Computed values

Task: estimate the revTPSS result for AuI3Rb (C2/m, monoclinic).
Answer: lattice parameter a 13.590 Å, cell parameter along the b axis 7.980 Å, unit cell dimension c 8.734 Å and lattice parameter β 117.91 deg
Experiment gives it a = 13.447, b = 7.873, c = 8.767 Å (single crystal, 200 K, single-crystal X-ray diffraction, on the paper's own axes).